## TaWMoS6 (tantalum tungsten molybdenum sulfide) [Cm]
rev-vdW-DF2 results
average volume per atom: 18.2 Å³/atom

## intermetallic MnFe4Pt3 [Pm], -2% biaxial strain in the (001) plane
DFT (PBEsol) results
average volume per atom: 12.3 Å³/atom

## intermetallic Co4ZnAl3 [P4/mmm]
DFT (PBEsol) results
average volume per atom: 11.2 Å³/atom

## rock-salt aluminium nitride, -2% uniaxial strain along [110]
DFT (r2SCAN) results
average volume per atom: 8.1 Å³/atom
expt.: unstrained AlN (P63mc): volume 10.43 Å³/atom (diffraction)

## Mo2N [P-31m]
DFT (r2SCAN) results
average volume per atom: 12.2 Å³/atom
expt.: Mo2N (I41/amd): volume 11.76 Å³/atom (diffraction)

## PbMoF6 [R-3m]
DFT (PBEsol) results
average volume per atom: 13.7 Å³/atom

## CaLaIrPt [Amm2]
DFT (PBEsol) results
average volume per atom: 22.7 Å³/atom

## NbW3S4Se4 [Imm2]
rVV10 results
average volume per atom: 20.4 Å³/atom

## ZrSeTe [P21/m]
r²SCAN+D3(BJ) results
average volume per atom: 28.7 Å³/atom

## Li3TaO4 (trilithium tantalate) [Pmn21], at 2.5 GPa
hybrid DFT (HSE06) results
average volume per atom: 10.2 Å³/atom
expt.: Li3TaO4 (C2/c) at ambient pressure: volume 9.39 Å³/atom (diffraction)

## In6GaSb7 (indium gallium antimonide) [R3]
DFT (r2SCAN) results
average volume per atom: 34.2 Å³/atom

## intermetallic Zr4Ru2NiGa [R-3m], -0.8% uniaxial strain along [0001]
PET-MAD-S 1.6 (machine-learned potential) results
average volume per atom: 17.4 Å³/atom

## intermetallic Ti3Cu [Pm-3m]
BLYP results
average volume per atom: 16.1 Å³/atom
expt.: Ti3Cu (P4/mmm): volume 15.53 Å³/atom (diffraction)

## HOF [P212121]
rev-vdW-DF2 results
average volume per atom: 9.2 Å³/atom

## rhombohedral graphite (carbon), at 2 GPa
vdW-DF-cx results
average volume per atom: 8.2 Å³/atom
expt.: C (R-3m) at ambient pressure: volume 8.74 Å³/atom (diffraction)

## K3Ag2AuAs2 (potassium silver gold arsenide) [C2/m], +1.2% biaxial strain in the (001) plane
DFT (r2SCAN) results
average volume per atom: 28.0 Å³/atom